| Compound | Symmetry | Case | Method | Volume per atom [A^3/atom] | experiment |
|---|---|---|---|---|---|
| GeCSi2O8 | C2 | - | r2SCAN | 12 | - |
| GaScLa2O6 | Fm-3m | - | PBE | 13 | - |
| ScNbInC | P63mc | - | SevenNet-0 (machine-learned potential) | 17 | - |
| WVO5 | I4mm | at p = 9 GPa | MACE-MPA-0 (machine-learned potential) | 16 | - |
| MoTiTa2S8 | Pmm2 | (010) in-plane biaxial strain of +1% | optB88-vdW | 20 | - |
| TaVMoC2 | R3m | +4.5% uniaxial strain along [1-100] | PET-OMat-S (machine-learned potential) | 12 | - |
| BiGaIn2Li4 | R-3m | - | AM05 | 19 | - |
| NaCl-type sodium bromide | - | - | MS2 | 26 | volume = 26.65 Å³/atom (305 K, diffraction) |